formula, symmetry, case, theory, remark, result, lab value
Ge4Se3Te, Pm, "-3.6% biaxial strain in the (001) plane, other dimensions held", LDA, doubtful: it relaxed to a cell whose proportions differ from the given one's by over 8%, elastic strain energy 22.40 meV per atom; mean in-plane stress σ_∥ (positive = tensile) -4.537 GPa, -
Au-Mg compound Au3Mg, Pm-3m, -, WC, -, formation enthalpy -0.42 eV/atom, -
lead titanium hafnium oxide Pb2TiHfO6, Pmm2, -3% biaxial strain in the (001) plane, PBE, -, calculated lowest direct band-gap energy E_dir 2.292 eV, -
As2Ga3P, Imm2, -, PBEsol, -, mass density 4.958 g/cc; average nearest-neighbor distance ⟨d_NN⟩ 2.388 Å; cell length a 3.952 Å; b 11.85 Å; c-axis lattice parameter 5.579 Å; avg. NN distance at the Ga site (4 neighbors) 2.419 Å, -
niobium vanadium arsenide Nb3V3As2, R32, -, r2SCAN, doubtful: it includes the strain energy of another functional's geometry, formation enthalpy -0.42 eV/atom, -
Ge3N8Si2Zr, Pm, -, MACE-MPA-0 (machine-learned potential), -, volume 12.8 A^3/atom, -
CaSnO3, Pm-3m, on the lattice of SrSnO3, PBE, -, incompressibility 126 GPa, CaSnO3 (Pnma): bulk modulus = 163 GPa (high-pressure diffraction)
As2BrClO2, -, ultrathin sheet, PBEsol+D3, -, electron affinity χ 4.09 eV, -
hafnium nitride HfN, Fm-3m, on the lattice of TiN, PBEsol, -, DOS within ~0.2 eV of E_F 0.239 states/eV per atom; ⟨v_F⟩ 13.04 10⁵ m/s; shear modulus (VRH average) 273.3 GPa; E_Hill 717.1 GPa; C11 1468 GPa; C12 220.8 GPa, "unstrained HfN (cubic, Fm-3m): shear modulus = 202 GPa; unstrained HfN (rock salt, Fm-3m): Young's modulus = 498 GPa (orientation average from single-crystal elastic constants)"
TiTaRu2, P4/mmm, -, LAK, doubtful: it includes the strain energy of another functional's geometry, formation enthalpy -0.62 eV/atom, -
CS2Ti2, I4/mmm, -, PBE, doubtful, DOS within ~0.2 eV of E_F 0.249 states/eV per atom, -
vacancy-ordered double perovskite Cl6K2Ti, -, -0.8% uniaxial strain along [110], PBEsol, -, volume 25.4 A^3/atom, unstrained Cl6K2Ti (Fm-3m): volume = 26.08 Å³/atom (diffraction)